At the SevenNet-0 (machine-learned potential) level, RhCuAl2 [P4/mmm] (remark: doubtful: it relaxed to a cell whose proportions differ from the given one's by over 8%) shows an elastic constant C44 of 39.10 GPa, a Poisson's ratio from the Hill-averaged bulk and shear moduli of 0.402, a longitudinal sound velocity v_l (polycrystalline) of 5.549 km/s, a shear sound speed (polycrystalline) of 2.245 km/s and an elastic Debye temperature θ_D of 318.2 K.
At the MACE-MPA-0 (machine-learned potential) level, TaWMo3Cu [R3m] shows an elastic constant C44 of 69.42 GPa.
At the DFT (LDA) level, Rb2Cs2PBr [R-3m] shows an elastic constant C44 of 5.02 GPa, a Poisson's ratio from the Hill-averaged bulk and shear moduli of 0.321, a longitudinal sound velocity v_l (polycrystalline) of 2.255 km/s, a shear sound speed (polycrystalline) of 1.157 km/s and an elastic Debye temperature θ_D of 108.9 K.
At the MACE-MPA-0 (machine-learned potential) level, Sr2ZrSnO6 [P4/m] shows an elastic constant C44 of 82.09 GPa, a Poisson's ratio from the Hill-averaged bulk and shear moduli of 0.251, a longitudinal sound velocity v_l (polycrystalline) of 6.654 km/s, a shear sound speed (polycrystalline) of 3.835 km/s and an elastic Debye temperature θ_D of 525.0 K.
According to PET-OMat-S (machine-learned potential), MgLiBi [P4/nmm] has an elastic constant C44 of 14.65 GPa.
At the DFT-PBEsol level, face-centered cubic ruthenium shows an elastic constant C44 of 275.2 GPa, a Poisson's ratio from the Hill-averaged bulk and shear moduli of 0.247, a longitudinal sound velocity v_l (polycrystalline) of 7.028 km/s, a shear sound speed (polycrystalline) of 4.072 km/s and an elastic Debye temperature θ_D of 566.8 K. Experiment gives Ru (A3, P63/mmc) a Debye temperature of 580 K. Experiment gives Ru (P63/mmc) a transverse speed of sound of 3.93 km/s (single crystal, 295 K). Experiment gives Ru (hcp, P63/mmc) a Poisson's ratio of 0.25 (298 K, annealed) and a longitudinal speed of sound of 6530 m/s (293 K).
According to MACE-MPA-0+D3(BJ) (machine-learned potential), Ba2TiPbO6 [P4/mmm] has an elastic constant C44 of 74.12 GPa, a Poisson's ratio from the Hill-averaged bulk and shear moduli of 0.264, a longitudinal sound velocity v_l (polycrystalline) of 5.807 km/s, a shear sound speed (polycrystalline) of 3.289 km/s and an elastic Debye temperature θ_D of 447.6 K.
According to SevenNet-0 (machine-learned potential), niobium arsenide (NbAs) [I41md] (using the NbP cell parameters) has an elastic constant C44 of 37.08 GPa, a Poisson's ratio from the Hill-averaged bulk and shear moduli of 0.391, a longitudinal sound velocity v_l (polycrystalline) of 5.816 km/s, a shear sound speed (polycrystalline) of 2.457 km/s and an elastic Debye temperature θ_D of 326.9 K. Measurements on unstrained NbAs (Weyl semimetal phase, I41md) find a Debye temperature of 450 K (single crystal, calorimetric, thermal relaxation calorimetry).
At the PET-OMAD-S (machine-learned potential) level, ordered Sc0.8Ga0.2N [R-3m] shows an elastic constant C44 of 98.89 GPa, a Poisson's ratio from the Hill-averaged bulk and shear moduli of 0.242, a longitudinal sound velocity v_l (polycrystalline) of 8.477 km/s, a shear sound speed (polycrystalline) of 4.943 km/s and an elastic Debye temperature θ_D of 738.9 K.
According to SevenNet-0 (machine-learned potential), GaAlBAs3 [P3m1] has an elastic constant C44 of 29.55 GPa, a Poisson's ratio from the Hill-averaged bulk and shear moduli of 0.303, a Vickers hardness (empirical model) of 4.906 GPa, a longitudinal sound velocity v_l (polycrystalline) of 5.005 km/s, a shear sound speed (polycrystalline) of 2.658 km/s and an elastic Debye temperature θ_D of 325.8 K.
At the PET-MAD-S 1.6 (machine-learned potential) level, potassium tetrafluorochlorate (KClF4) [I4/mcm] shows an elastic constant C44 of 9.94 GPa, a Poisson's ratio from the Hill-averaged bulk and shear moduli of 0.330, a longitudinal sound velocity v_l (polycrystalline) of 3.682 km/s, a shear sound speed (polycrystalline) of 1.854 km/s and an elastic Debye temperature θ_D of 242.0 K.
According to SevenNet-l3i5+D3(BJ) (machine-learned potential), Mg2SbI [R3m] has an elastic constant C44 of 8.01 GPa.